RbW3Cl9 (P-3): theory against experiment

Volume: calculated: r²SCAN+U 26.13 Å³/atom | measured: 24.23 Å³/atom (298 K, diffraction)